* V2WMoS8 [Pmm2], -3% biaxial strain in the (010) plane: PBE+D3(BJ) volume 16 Å³/atom
* CoCu4 [R-3m]: DFT (PBEsol) volume 11 Å³/atom
* sarcopside-type Ni3P2O8: SevenNet-l3i5 (machine-learned potential) volume 11 Å³/atom; vs expt.: volume 10.65 Å³/atom (diffraction)
* rhombohedral Sb [R-3m]: MS2 volume 29 Å³/atom; vs expt.: volume 29.99 Å³/atom (78 K, diffraction)
* SnPt2Te6 [P-3m1]: PBE+D3(BJ) volume 26 Å³/atom
* Ni3Pd [Fm-3m], at 5 GPa: MEAM (force field) volume 12 Å³/atom
* RuIrO4 [Cmmm], -1.5% biaxial strain in the (100) plane: MACE-MPA-0 (machine-learned potential) volume 11 Å³/atom
* TiO2-II [Pbcn], +1% uniaxial strain along [001]: DFT-LDA volume 10 Å³/atom; vs expt.: unstrained TiO2 (P42/mnm): volume 10.41 Å³/atom (diffraction)
* TaMo2CrN4 [P3m1], at 9 GPa: DFT-LDA (remark: doubtful) volume 9 Å³/atom
* W2Zr2Se7Te [P3m1]: rev-vdW-DF2 volume 23 Å³/atom
* cubic CsPbBr3 [Pm-3m]: DFT (PBEsol) volume 41 Å³/atom; vs expt.: volume 40.45 Å³/atom (diffraction)
* Rb2SnGeI6 [P4/mmm]: DFT (PBEsol) volume 43 Å³/atom
* Cd4Te3Se [P-43m]: PBE+D3(BJ) volume 34 Å³/atom
* LiOsO3 [R-3c], +1.5% biaxial strain in the (0001) plane: PET-OMAD-S (machine-learned potential) volume 10 Å³/atom
* cristobalite-type BAsO4 [I-4]: AM05 volume 11 Å³/atom; vs expt.: volume 11.26 Å³/atom (diffraction)
* ordered Ge0.75Sn0.25 [C2/m]: PET-MAD-S 1.6 (machine-learned potential) volume 26 Å³/atom
* fcc W: SevenNet-0 (machine-learned potential) volume 17 Å³/atom; vs expt.: W (Im-3m): volume 15.85 Å³/atom (diffraction)
* Ga4AsN3 [Cm]: GFN1-xTB (tight binding) volume 15 Å³/atom
* YSeH [P-6m2], -1.2% uniaxial strain along [11-20]: DFT (PBEsol) volume 16 Å³/atom
* 4H-ZnSe [P63mc]: MACE-MPA-0+D3(BJ) (machine-learned potential) volume 23 Å³/atom; vs expt.: ZnSe (F-43m): volume 22.55 Å³/atom (diffraction)
* Zn2InAl3O8 [R-3m]: DFT (PBE) volume 11 Å³/atom
* Ca2ZrTiO6 [I4/m]: r²SCAN+rVV10 volume 12 Å³/atom
* CuCr4VS8 [F-43m], -1.5% biaxial strain in the (001) plane: MACE-MPA-0 (machine-learned potential) (remark: not the ground state) volume 18 Å³/atom
* vacancy-ordered double perovskite Cs2SnCl6 [Fm-3m], +1.2% biaxial strain in the (001) plane: PET-OMat-S (machine-learned potential) volume 35 Å³/atom; vs expt.: unstrained Cs2SnCl6 (Fm-3m): volume 30.97 Å³/atom (diffraction)
* HInO2 [Pmn2_1]: SevenNet-l3i5 (machine-learned potential) volume 10 Å³/atom; vs expt.: volume 9.80 Å³/atom (diffraction)
* ordered Hf0.5Zr0.5Ge [P4/mmm]: SevenNet-0 (machine-learned potential) volume 20 Å³/atom
* Mn6ZnGeC2 [P4/mmm]: MACE-MPA-0 (machine-learned potential) volume 12 Å³/atom
* Sc5YN6 [C2/m]: DFT (PBEsol) volume 12 Å³/atom
* NbTaCSi [P4/mmm]: DFT (PBE) volume 14 Å³/atom
* covellite CuS [P63/mmc], +3.6% uniaxial strain along [0001]: DFT (PBE) volume 18 Å³/atom; vs expt.: unstrained CuS (P63/mmc): volume 16.82 Å³/atom (55 K, diffraction)
* BrF3 [Cmc21], +0.5% biaxial strain in the (001) plane: MACE-MPA-0+D3(BJ) (machine-learned potential) volume 18 Å³/atom; vs expt.: unstrained BrF3 (Cmc21): volume 16.07 Å³/atom (diffraction)
* InGa2AlS6 [Cm]: MACE-MPA-0 (machine-learned potential) volume 21 Å³/atom